Calculated properties

Formula  Space group  Case  Functional  Remark  Result  observed
TiTaNbC₃  #164  P3̄m1 site ordering, fraction of unlike pairs = 0%  DFT-PBEsol  -  density of states within about 0.4 eV of the Fermi level 0.306 states/eV per atom; energy relative to the P3m1 order 10.54 meV/atom  -
In₂Ga₂As₃Sb  #156  -  rev-vdW-DF2  -  energy of formation -0.14 eV/atom  -
manganese diselenide  #205  -  r²SCAN+rVV10  not the ground state  density of states within about 0.4 eV of the Fermi level 0.538 states/eV per atom; spin polarisation near the Fermi level -8.03 %; largest spin moment on one atom 3.141 μB  MnSe2 (cubic, Pa-3): ordered moment = 5 μB (for Mn, 4.2 K)
SrTiO₂  #160  -  MACE-MPA-0 (machine-learned potential)  -  lowest optical phonon at the zone centre (negative if imaginary) 105.2 cm⁻¹  -
Ga₄TeSe₂S  #156  -  PBE+D3(BJ)  -  mean electron mass 0.12 m_e  -
Rh₃PtNi₂Al₆  #99  -  r²SCAN+rVV10  -  volume 12.9 Å³/atom  -
Ag₅F₃I₂  #71  external pressure of 1.5 GPa  DFT (LDA)  -  computed band gap 0.00 eV  -
CaCdBiF  #129  -  PET-MAD-S 1.6 (machine-learned potential)  -  energy of formation -1.76 eV/atom  -
CsTlI₂  #123  -  DFT-PBE  -  density 5.479 g/cm³; mean distance to the nearest neighbour 3.832 Å; lattice constant a 4.469 Å; lattice constant c 8.971 Å; mean distance from the Cs site to its 8 nearest neighbours 3.967 Å  -
H2Sb2HfO6  P-3m1  at 6 GPa  HSE06@PBE  -  computed band gap 4.48 eV  -
rock-salt lead selenide  #225  -  AM05  -  volume 28.7 Å³/atom  volume = 28.67 Å³/atom (298 K, diffraction)
LaLuSc₂O₆  #155  lattice parameters set to LaLuIn₂O₆ values  DFT-PBEsol  -  mean electron mass 0.62 m_e  -
CdZnO₂  #156  -2.4% equibiaxial strain in (0001)  DFT-PBEsol  -  energy relative to the unstrained cell 7.884 meV/atom; mean in-plane stress, positive in tension -3.576 GPa  -
Pb₃MgSnS₅  #107  -  SevenNet-l3i5 (machine-learned potential)  -  volume 25.3 Å³/atom  -
Li₂PbGeS₄  #82  -2% equibiaxial strain in (001)  DFT-PBEsol  -  volume 23.4 Å³/atom  -
Cs2Zn3N2Se  P6/mmm  at 1.5 GPa  DFT (LDA)  -  volume 26.1 Å³/atom  -
monoclinic Y2O3  C2/m  -  DFT (LDA)  doubtful: it includes the strain energy of another functional's geometry  energy relative to the Ia-3 structure 21.62 meV/atom  -
WSSe  #160  external pressure of 2 GPa  PET-MAD-S 1.6+D3(BJ) (machine-learned potential)  -  volume 18.3 Å³/atom  -
Li₂AgSb  #63  -  DFT-r2SCAN  -  computed smallest direct gap 0.499 eV  -
Na₂PtC₂  #164  -  SevenNet-0 (machine-learned potential)  -  bulk modulus 35 GPa  -
Ga₂AlInO₆  #8  -  DFT-r2SCAN  -  energy of formation -2.29 eV/atom  -
PtNiGe2  Pmn21  -  DFT-PBE  -  density of states within about 0.2 eV of the Fermi level 0.331 states/eV per atom  -
LiBiF₄  #166  -  r²SCAN+D3(BJ)  -  volume 13.5 Å³/atom  LiBiF4 (I41/a): volume = 13.25 Å³/atom (diffraction)
GaInO₃  #160  -  RPBE  doubtful: it relaxed to a cell whose proportions differ from the given one's by over 8%  mean electron mass 0.14 m_e  -